AuGeSb (F-43m) was studied in MS2, where its average DOS within approximately ±0.2 eV of the Fermi level equals 0.255 states/eV per atom and its mean Fermi velocity ⟨v_F⟩ equals 7.708 10⁵ m/s.

tetragonal SrTe3 (P-421m) was studied in AM05 (remark: doubtful: this method may have relaxed the cell to another structure than the given one), where its lowest Γ-point phonon frequency excluding acoustic modes (imaginary reported as negative) equals 13.55 1/cm.

Within PBEsol+D3(BJ), tetragonal La2Na2NCl5 (I4/mmm) is found to have a volume per atom of 26 Å^3/atom.

When PbI2 (CdI2 type, P-3m1) is measured, the bulk modulus is 14.71 GPa (298 K, isothermal, Hill average of single-crystal elastic constants, Brillouin scattering). Within DFT-r2SCAN, orthorhombic PbI2 (Pnma) is found to have a bulk elastic modulus of 11 GPa.

orthorhombic CuMnLaP2 (F222) was studied in DFT-PBEsol, where its ΔE_f equals -0.9 eV atom⁻¹.

Within DFT (LDA), Hf4TiSe8Te2 (P3m1) (remark: doubtful: it includes the strain energy of another functional's geometry) is found to have a ΔE_f of -1.2 eV atom⁻¹.

As measured, unstrained Ga2Se3 (β, Cc) has a band gap of 1.98 eV (300 K, electrical). Within GLLB-SC, monoclinic Ga2Se3 (+1% uniaxial deformation along [010], cell otherwise fixed) is found to have a calculated lowest direct band-gap energy E_dir of 2.262 eV.

KNaNb2S6 (Pmm2) was studied in DFT-HSE06, where its calculated lowest direct band-gap energy E_dir equals 1.092 eV.

hexagonal GaIrTi (P63/mmc) was studied in DFT (LDA), where its average DOS within approximately ±0.2 eV of the Fermi level equals 0.602 states/eV per atom.

monoclinic WNbHf2C4 (C2/m) was studied in DFT (LDA), where its calculated band gap equals 0.0 eV.

cubic FeLuSr2O6 (Fm-3m) ((001) in-plane biaxial strain of +2%) was studied in WC (remark: not the ground state), where its calculated band gap equals 0.2 eV.

In the lab, PdSb (P63/mmc) shows a volume of 20.10 Å³/atom (diffraction). orthorhombic PdSb (Cmcm) was studied in PET-OMat-S (machine-learned potential), where its volume per atom equals 21 Å^3/atom.

Within DFT-r2SCAN, orthorhombic In5CdPd2 (Amm2) (at 3 GPa) is found to have a density of 9.071 g/cc, a mean nearest-neighbor separation of 2.781 Å, a longest Cd–X distance (X = first-shell neighbor) of 2.848 Å and a volume change of -4.070 %.

hexagonal BiPbRb (P63mc) ((11-20) in-plane biaxial strain of +3%) was studied in DFT-HSE06, where its ε_zz (z normal to the (11-20) plane) equals -1.837 %.

As measured, Nb2FeO6 (Pbcn) has an ordered moment of 3.87 μB (for Fe, 4.2 K). Within DFT-PBEsol, tetragonal Nb2FeO6 (P42/mnm) is found to have a largest on-site spin moment of 3.496 Bohr magnetons.

orthorhombic TaAl2C2 (Imm2) was studied in DFT-PBEsol, where its average DOS within approximately ±0.4 eV of the Fermi level equals 0.360 states/eV per atom and its energy relative to the C2/c ordering equals 11.52 meV atom⁻¹.

Within vdW-DF-C09, hexagonal Al2InC (P63/mmc) is found to have an average DOS within approximately ±0.2 eV of the Fermi level of 0.136 states/eV per atom.

Within r2SCAN+D3(BJ), triclinic C2Cl16Si6 (P-1) (remark: without LO-TO splitting) is found to have a highest-frequency Γ mode without LO–TO splitting of 869 1/cm.

rhombohedral Fe3N2 (R-3c) (120-degree spin ordering) was studied in DFT-PBEsol, where its average DOS within approximately ±0.2 eV of the Fermi level equals 1.056 states/eV per atom, its largest on-site spin moment equals 0.534 Bohr magnetons and its ΔE vs. the FM-start solution equals 1.443 meV per Fe atom.

Within DFT-r2SCAN, Hf5C4O (Immm) is found to have an average DOS within approximately ±0.2 eV of the Fermi level of 0.168 states/eV per atom, a Hill shear modulus of 182.9 GPa, an E_VRH of 437.1 GPa, a ν_H of 0.195, a longitudinal wave velocity of the polycrystalline aggregate of 6.134 km/s and an aggregate shear-wave velocity V_S of 3.776 km/s.

Within SevenNet-0 (machine-learned potential), tetragonal Bi2Ga4SeS (I-4m2) (remark: without LO-TO splitting) is found to have a highest-frequency Γ mode without LO–TO splitting of 122 1/cm.

Within DFT-HSE06, cubic SnInAg (F-43m) is found to have a volume per atom of 26 Å^3/atom.

Within AM05, rhombohedral Ga5In2P6Sb (R3m) (remark: doubtful: it includes the strain energy of another functional's geometry) is found to have a ΔE_f of -0.3 eV atom⁻¹.

Within rev-vdW-DF2, monoclinic HfCl4 (P2/c) ((001) in-plane biaxial strain of +1%) is found to have an electron effective mass of 2.57 mₑ.

monoclinic Al4BaO7 (C2/c) (uniaxially strained by +1.2% along [001]) was studied in DFT-HSE06, where its calculated band gap equals 5.5 eV.

tetragonal SnInMgSb (P4mm) (uniaxially strained by +0.75% along [001]) was studied in PET-MAD-S 1.6 (machine-learned potential), where its strain energy equals 0.004 meV atom⁻¹ and its uniaxial stress σ (positive in tension) equals 0.033 GPa.

orthorhombic Cu3AgSr4 (Pmm2) (uniaxially strained by -0.5% along [100]) was studied in BEEF-vdW, where its calculated band gap equals 0.0 eV.

tetragonal SnHgNa2Se4 (I-42m) was studied in SevenNet-l3i5 (machine-learned potential), where its volume per atom equals 27 Å^3/atom.

trigonal Cu2CaAsSb (P3m1) was studied in DFT-PBEsol, where its lowest Γ-point phonon frequency excluding acoustic modes (imaginary reported as negative) equals 71.77 1/cm.

Measurements on V2O5 (Pmmn) find a formation enthalpy of -1551 kJ/mol (orthorhombic, 298 K). Within rev-vdW-DF2, alpha-V2O5 is found to have a ΔE_f of -2.4 eV atom⁻¹.

hexagonal AsS (P63/mmc) (at 4.5 GPa) was studied in r2SCAN+D3(BJ) (remark: doubtful), where its mean Fermi velocity ⟨v_F⟩ equals 9.853 10⁵ m/s.

Within TM, β-O (R-3m) ((0001) in-plane biaxial strain of -2%) is found to have a largest on-site spin moment of 0.801 Bohr magnetons.